Computed values

PBEsol predicts that tetragonal TiWTe8 (P422, no. 89) ((001) plane strained biaxially by +2.4%) (remark: doubtful) has a strain energy per atom of 9.640 meV/atom. PBE predicts that monoclinic Co4GeSi3 (Pm, no. 6) has a density of states N(E) averaged over approximately EF ± 0.2 eV of 0.430 states/eV per atom, a spin polarization ratio near the Fermi energy of -21.71 % and a highest spin moment of any atom of 0.403 μB. PBE gives a 2D form of MnI2 (+2% uniaxial strain along the shortest lattice vector, other dimensions fixed) an electron affinity (EA) of 4.07 eV. LDA predicts that RuWCN (Pmn21) has a heat of formation of -0.08 eV atom⁻¹. optB88-vdW predicts that TaNbP2 (P3m1) has a calculated energy band gap of 0.00 eV. PBEsol gives hexagonal TaW2CN2 (P-6m2, no. 187) a compression modulus of 394 GPa. PBEsol gives tetragonal MnFeNi2 (I-4m2, no. 119) ((001) plane strained biaxially by +3.6%) (remark: not the ground state) a magnetic moment per atom of 1.79 Bohr magnetons per atom. PET-OMat-S (machine-learned potential) gives orthorhombic TaNb3As2P2 (Pmm2, no. 25) (remark: without LO-TO splitting) a highest phonon wavenumber at q = 0 (without LO–TO splitting) of 363 cm^-1. MACE-MPA-0 (machine-learned potential) gives hexagonal Zr3O (P6322, no. 182) (uniaxial strain ∥ [11-20]: -1%) a volume of 18.2 Å^3/atom. When unstrained Zr3O (R-3c) is measured, the volume is 17.83 Å³/atom (diffraction). PBE gives rhombohedral MoIr (R-3m, no. 166) a density of states N(E) averaged over approximately EF ± 0.2 eV of 0.796 states/eV per atom and a Fermi velocity averaged over the Fermi surface of 6.357 10⁵ m/s. LDA predicts that 2H-InAs has a compression modulus of 61 GPa. In the lab, InAs (cubic, F-43m) shows a bulk modulus of 58 GPa. rev-vdW-DF2 predicts that TiSiCSn (R3m) has a volume of 16.3 Å^3/atom. r2SCAN+D3(BJ)-ATM predicts that rhombohedral Ga2NAs (R3m, no. 160) (sheared by +1.5% between the [11-20] and [0001] axes) has a density of states N(E) averaged over approximately EF ± 0.2 eV of 0.123 states/eV per atom. PBEsol gives orthorhombic Co2PtPd (Pmmm, no. 47) a volume of 12.8 Å^3/atom. PBEsol predicts that SiO2 (P3121) (+1.2% biaxial strain in the (0001) plane) (remark: without LO-TO splitting) has a highest phonon wavenumber at q = 0 (without LO–TO splitting) of 1137 cm^-1. When unstrained SiO2 (P3221) is measured, the highest zone-centre phonon is 1157 cm⁻¹ (1.5 K, infrared reflectivity fit). PBE+D3(BJ) gives a 2D form of Bi2Sb4Se6Te3 (under an in-plane biaxial strain of +1.2%) an electron effective mass of 0.10 m0.